## RbBaAgVSe4 (space group I-4)
vdW-DF-cx results
net magnetic moment μ: 0.12 Bohr magnetons per atom

## Mn$_{2}$SnSe$_{4}$ (space group P2/m, monoclinic)
AM05 results
net magnetic moment μ: 0.00 Bohr magnetons per atom

## Ba$_{4}$ZnCuO$_{6}$ (space group C2/m, monoclinic)
DD-RSH-CAM results
net magnetic moment μ: 0.08 Bohr magnetons per atom

## Pr$_{2}$CoCu$_{3}$B$_{4}$ (space group C222, orthorhombic)
HSE06 hybrid DFT results
net magnetic moment μ: 0.56 Bohr magnetons per atom

## Ni$_{2}$SiO$_{4}$ (nickel orthosilicate) (space group Fd-3m, cubic), +1.6% (110) biaxial strain
r2SCAN+rVV10 results
net magnetic moment μ: 0.57 Bohr magnetons per atom

## MnZnGe (space group P4/nmm)
optB88-vdW results
remark: not the ground state
net magnetic moment μ: 0.72 Bohr magnetons per atom

## Fe$_{3}$Zn (space group R-3m, rhombohedral)
r2SCAN+rVV10 results
net magnetic moment μ: 1.93 Bohr magnetons per atom

## Ir2Ni (space group P-3m1), +2% uniaxial strain along [11-20]
DFT-LDA results
net magnetic moment μ: 0.00 Bohr magnetons per atom

## Re$_{3}$S$_{3}$SeTe$_{2}$ (space group Cm, monoclinic)
rVV10 results
net magnetic moment μ: 0.11 Bohr magnetons per atom

## MnFeNi4 (space group Pmmm)
r2SCAN+rVV10 results
net magnetic moment μ: 1.53 Bohr magnetons per atom

## MnAl (manganese aluminum) (space group P4/mmm, tetragonal), under 5 GPa pressure
r2SCAN meta-GGA results
net magnetic moment μ: 1.54 Bohr magnetons per atom

## Co$_{2}$B (dicobalt boride) (space group I4/mcm, tetragonal), -0.8% (001) biaxial strain
DFT-LDA results
net magnetic moment μ: 0.57 Bohr magnetons per atom
measured: unstrained Co2B (I4/mcm): saturation moment per atom 0.5222 μB (single crystal, easy-axis spontaneous magnetization from Arrott-Belov plots)

## TiIrCoAl (space group F-43m), on the lattice of HfIrCoAl
MN12-SX results
net magnetic moment μ: 0.25 Bohr magnetons per atom

## CuAgMnSiTe$_{4}$ (space group I-4, tetragonal)
DFT (PBEsol) results
net magnetic moment μ: 0.61 Bohr magnetons per atom

## FrOsF$_{6}$ (space group R-3m, rhombohedral)
r2SCANh results
net magnetic moment μ: 0.38 Bohr magnetons per atom

## V$_{2}$CoC (space group R3m, rhombohedral)
MS2 results
net magnetic moment μ: 0.25 Bohr magnetons per atom

## VSSe (space group P6$_{3}$mc, hexagonal)
DFT-LDA results
net magnetic moment μ: 0.00 Bohr magnetons per atom

## L12 TiCo$_{3}$ (space group Pm-3m, cubic), -1.2% (110) biaxial strain
LAK results
remark: doubtful
net magnetic moment μ: 0.70 Bohr magnetons per atom

## Cu2Co2PtNi (space group P4/mmm), +1% biaxial strain in the (001) plane, other dimensions held
r2SCAN meta-GGA results
net magnetic moment μ: 0.75 Bohr magnetons per atom

## Co5Ir (space group C2/m)
LDA (VWN) results
net magnetic moment μ: 1.25 Bohr magnetons per atom

## orthorhombic copper germanate (space group Pmma, orthorhombic), +0.5% (001) biaxial strain
HSE06+D3(BJ) results
remark: not the ground state
net magnetic moment μ: 0.20 Bohr magnetons per atom

## CaMnF$_{6}$ (space group R-3, rhombohedral), [0001] axis strained uniaxially by -1.5%
DFT-LDA results
net magnetic moment μ: 0.38 Bohr magnetons per atom

## CsCl-type MnRh, +0.8% (110) biaxial strain
r2SCAN+rVV10 results
net magnetic moment μ: 2.07 Bohr magnetons per atom

## FeRuRhGe (space group F-43m)
WC results
net magnetic moment μ: 1.07 Bohr magnetons per atom

## TiAgF$_{6}$ (space group P-1, triclinic), +1.5% (001) biaxial strain
HSE06 hybrid DFT results
net magnetic moment μ: 0.12 Bohr magnetons per atom

## TiNiGe (space group F-43m, cubic), at the lattice parameters of TiNiSn
rSCAN results
net magnetic moment μ: 0.00 Bohr magnetons per atom

## Ni3In (space group Pm-3m), -1.2% uniaxial strain along [001]
r2SCAN+rVV10 results
net magnetic moment μ: 0.23 Bohr magnetons per atom

## EuMn2P2 (space group P-3m1), on the lattice of EuMn2As2
HSE12s results
net magnetic moment μ: 3.40 Bohr magnetons per atom

## AgMn$_{2}$GaTe$_{4}$ (space group I-42m, tetragonal), at the lattice parameters of AgMn$_{2}$InTe$_{4}$
MS0 results
net magnetic moment μ: 0.00 Bohr magnetons per atom

## ZrCoPtZn (space group F-43m), on the lattice of ZrCoNiZn
MS-B86bl results
net magnetic moment μ: 0.25 Bohr magnetons per atom

## Ni4Au (space group R-3m), at 6 GPa
DFT-LDA results
net magnetic moment μ: 0.45 Bohr magnetons per atom

## FeB (space group Cmcm), -1.2% biaxial strain in the (001) plane
mBEEF results
net magnetic moment μ: 0.89 Bohr magnetons per atom
measured: unstrained FeB (FeB type, Pnma): saturation moment per atom 0.56 μB (bulk magnetic measurements)